1. ZrSiC2 (P3m1), -0.8% biaxial strain in the (0001) plane: r2SCAN+D3(BJ)-ATM CBM effective mass 0.73 m0
2. ordered PbZr₀.₅Hf₀.₅Se₃ (Cm, monoclinic): PBEsol volume 31.1 Å³ per atom
3. omega-titanium: PBEsol electronic density of states near the Fermi level (within about 0.2 eV) 0.968 states/eV per atom, mean Fermi velocity ⟨vF⟩ 2.355 10⁵ m/s, isotropic shear modulus μ (Hill approximation) 64.36 GPa, VRH-averaged elastic modulus E 163.7 GPa, energy relative to hcp -13.30 meV atom⁻¹, isotropic Poisson ratio (VRH) 0.272 [lab value: shear modulus = 60 GPa (polycrystal, resonant ultrasound), Young's modulus = 152 GPa (polycrystal, resonant ultrasound); Ti (P63/mmc): Poisson's ratio = 0.31 (polycrystal, 298 K, typical value, isotropic)]
4. ordered HfTe₀.₅Se₀.₅S, sheet: WC VBM depth below vacuum 5.55 eV
5. RbSbF6 (R-3), on the lattice of RbAsF6: GW (G0W0 from PBE) calculated smallest direct gap 9.811 eV
6. ordered Sn₀.₅Ge₀.₅Se₀.₂₅Te₀.₇₅ (Cm, monoclinic), +0.75% uniaxial strain along [001]: r²SCAN reciprocal of the direction-averaged inverse hole effective mass 0.265 m0
7. Sb8Se6Te5S, sheet, +3% biaxial strain in its plane: PBE calculated smallest direct gap 0.665 eV
8. Ca₂SO (P4/mmm, tetragonal): r²SCAN volume 19.0 Å³ per atom
9. Mn₁₀PdAg₃ intermetallic (P6₃/mmc, hexagonal): PBE largest single-site spin moment (m_max) 3.790 μ_B
10. PbSnO₂S (P4/mmm, tetragonal): r²SCAN (remark: doubtful) electronic density of states near the Fermi level (within about 0.2 eV) 0.026 states/eV per atom
11. CaCO3 (Pnma), on the lattice of PbCO3: LDA CBM effective mass 1.04 m0
12. C2/c ferrous metasilicate clinopyroxene: r²SCAN largest single-site spin moment (m_max) 3.690 μ_B